crystal, space group, case, theory, result, experiment
hexagonal Li2O2, No. 189, -, "r2SCAN, of the electrons alone, at long wavelengths", refractive index n 1.655; optical anisotropy Δn 0.305, -
tetragonal Ca2NiH6, No. 139, -, r²SCAN, maximum phonon frequency ω_max at the Gamma point (no NAC) 1814 1/cm; lowest optical phonon frequency 154 1/cm; vibrational frequency of H with all other atoms fixed 1059 1/cm, -
tetragonal KHS, No. 129, -, r²SCAN, volume 22.4 Å³/atom, -
hexagonal ThRhGa, No. 189, -, r²SCAN, intrinsic resistivity at 300 K 49.8 μΩ cm, -
orthorhombic RbBr3, No. 36, -, r2SCAN+rVV10, theoretical density 3.76 g/cm^3; energy relative to competing phases 26 meV atom⁻¹; crystal binding energy relative to isolated atoms 2.36 eV atom⁻¹, -
rhombohedral Sc3SbO7, No. 148, -, r²SCAN, E_form -3.06 eV atom⁻¹, -
orthorhombic V2O5, No. 35, -, r²SCAN, theoretical direct gap Eg^dir 2.32 eV, "V2O5 (Pmmn): smallest direct gap 2.3 eV (powder, diffuse reflectance)"
monoclinic Bi(OH)F2, No. 9, -, r²SCAN, total magnetic moment per atom 0.00 Bohr magnetons per atom, -
monoclinic HgZn2Cl6, No. 5, -, r2SCAN+rVV10, total magnetic moment per atom 0.00 Bohr magnetons per atom, -
rhombohedral NiSi4, No. 166, -, r²SCAN, maximum phonon frequency ω_max at the Gamma point (no NAC) 504 1/cm; lowest optical phonon frequency 41 1/cm; RMS phonon frequency 322 1/cm, -
hexagonal La2O2S, -, -, r²SCAN, Debye sound velocity 3.38 km s⁻¹; max. P-wave velocity VP over all directions 5.69 km s⁻¹; min. single-crystal sound speed (all directions) 2.83 km s⁻¹; polycrystalline specific acoustic impedance ρv_L 31.6 MRayl; Cahill minimum thermal conductivity κ_min at room temperature 0.79 W m-1 K-1, -
Na3ScBr6, P21/c, -, "r2SCAN, of the electrons alone, at long wavelengths", refractive index n 1.795; optical anisotropy Δn 0.019, -
orthorhombic CeNi4Ga, No. 65, -, GGA-PBEsol, theoretical density 8.96 g/cm^3; total density of states (TDOS) at EF 0.95 per eV per atom, -
BaCaSiO4, P3m1, -, r²SCAN, E_form -3.25 eV atom⁻¹, -
tetragonal K4TeO5, No. 79, -, r²SCAN, total magnetic moment per atom 0.00 Bohr magnetons per atom, -
tetragonal Sc3BN, No. 107, -, PBEsol with the coupling to phonons, linear specific heat coefficient 15.68 mJ/(mol K²), -
SrPt2Cd2, I4/mmm, -, r²SCAN, theoretical density 10.32 g/cm^3; energy relative to competing phases 8 meV atom⁻¹; crystal binding energy relative to isolated atoms 3.71 eV atom⁻¹; total density of states (TDOS) at EF 0.37 per eV per atom, -
tetragonal ZrTiO4, No. 119, -, "r2SCAN with independent particles and G0W0's gap, at 315 nm", birefringence Δn at 315 nm for a photon energy below the direct gap 0.247; n at 315 nm (for ħω < direct Eg) 2.46, -
orthorhombic NaCuS, No. 63, -, "an independent-particle absorption spectrum (r2SCAN+rVV10, shifted to HSE06's gap)", independent-particle electronic dielectric constant 5.04; Abbe number Vd 11.1; variation of the optical absorption onset with polarisation 0.19 eV; theoretical absorption onset relative to the band gap 0.73 eV, -
monoclinic Ba2P7Cl, No. 11, temperature: 300, r2SCAN+rVV10, "r2SCAN-BTE phonon thermal conductivity at room temperature, maximised over all directions 0.60 W m-1 K-1; minimum principal component of κph(300 K) from the BTE at the r²SCAN level 0.48 W m-1 K-1; κph anisotropy ratio (max/min, 300 K, r2SCAN-BTE) 1.26; isotope-pure κph at room temperature, averaged over directions (BTE, r2SCAN) 0.53 W m-1 K-1; mode-averaged phonon linewidth normalized by frequency at room temperature in r2SCAN with van der Waals corrections 6.0 %; proportion of κ_lat due to interband phonon tunnelling at room temperature (r2SCAN with vdW interactions) 24 %", -
cubic LiBaCl3, No. 221, -, time-dependent LDA, TDDFT principal electron energy-loss peak position 24.0 eV, -
tetragonal BeHCl, No. 119, -, r²SCAN, theoretical direct gap Eg^dir 6.93 eV, -
Na2CdSiO4, Pmn21, -, r²SCAN, theoretical direct gap Eg^dir 2.82 eV, -
monoclinic As2P2S4, No. 15, -, HSE, theoretical energy band gap 2.80 eV, -
cubic ScPtAs, No. 216, -, HSE, theoretical energy band gap 0.00 eV, -
NaCl-type MgTe, -, -, r2SCAN+rVV10, theoretical density 4.85 g/cm^3; energy relative to competing phases 36 meV atom⁻¹; crystal binding energy relative to isolated atoms 3.15 eV atom⁻¹, "MgTe (phase not stated): cohesive energy 2.86 eV per atom (heats of formation); MgTe (wurtzite, P63mc): density 3.85 g/cm³"
BaOs2Sb2, I4/mmm, -, r2SCAN+rVV10, E_form -0.12 eV atom⁻¹, -
rhombohedral Pd3Hg2O2, No. 166, -, "phonons alone in PBEsol, at 300 K", electron MFP at room temperature 10.1 nm, -
orthorhombic LuSBr, No. 59, -, HSE, theoretical energy band gap 3.80 eV, -
rhombohedral BaTiO3, -, -, r²SCAN, volume 13.0 Å³/atom, volume 12.84 Å³/atom (diffraction)
rhombohedral Ag2PdCl6, No. 148, -, r²SCAN, "m*e along the lightest axis 1.78 m₀; heaviest principal electron mass 2.081 m₀; electron density-of-states effective mass 6.576 m₀; energy of the next band above the CBM at the same k-point, relative to the CBM 0.36 eV; hole effective mass in the lightest direction 3.077 m₀; hole effective mass in the heaviest direction 11.74 m₀", -
rhombohedral K3Au3P2, No. 166, -, r2SCAN+rVV10, theoretical density 6.16 g/cm^3; crystal binding energy relative to isolated atoms 3.20 eV atom⁻¹, -